TlTaS3 in Pnma by DFT (PBEsol) → mean atomic volume 22 Å³/atom [observed: volume 22.97 Å³/atom (diffraction)]
Ga4PAsSb2 in Pm, -2.4% strain applied along the [100] axis by DFT (PBE) → largest P–ligand distance in the first coordination shell 2.466 Å, ⟨ε⊥⟩ 0.767 %